formula & symmetry & case & method & calculated bandgap [eV] & measured \\
\hline
PbAl2TiO6 & R32 & at 6 GPa & hybrid DFT (HSE06) & 1.52 & - \\
B2 RuAl & Pm-3m & +0.5% biaxial strain in the (111) plane & DFT (PBE) & 0.00 & unstrained RuAl (Pm-3m): band gap = 0 eV (metallic, no gap) \\
W$_{2}$MoSi$_{6}$ & C222 & - & HSEsol & 0.32 & - \\
zinc-blende indium phosphide & - & - & PBE+SOC & 0.42 & band gap = 1.34 eV (zincblende, 300 K, direct) \\
Mg$_{2}$LaTaO$_{6}$ & R$\bar{3}$ & (0001) biaxial strain, ε$_{∥}$ = +2%, ε$_{⊥}$ = 0 & HSE06@PBE & 5.89 & - \\
WMoO6 & I4/mmm & at 2.5 GPa & DFT (PBEsol) & 0.24 & - \\
MgZnO$_{2}$ & P3m1 & - & DFT (r2SCAN) & 2.31 & Mg0.5Zn0.5O (alloy): band gap = 4.5 eV (film, metastable solid solution) \\
wurtzite-stannite Li$_{2}$CdGeS$_{4}$ & - & - & PBE0 & 4.23 & band gap = 3.1 eV (powder, diffuse reflectance) \\
Li$_{6}$NBr$_{3}$ & Fm$\bar{3}$m & pressurized to 8 GPa & DFT (PBEsol) & 2.43 & - \\
Ge$_{9}$Si$_{2}$C$_{5}$ & Pm & - & DFT (r2SCAN) & 0.00 & - \\
Ta$_{3}$As$_{5}$ & Pmmm & pressurized to 8 GPa & DFT (PBE) & 0.00 & - \\
silicon carbide & Imm2 & -4.5% equibiaxial strain in (001) & PBE+D3(BJ) & 0.00 & unstrained SiC (α, P63mc): band gap = 2.99 eV (300 K, indirect) \\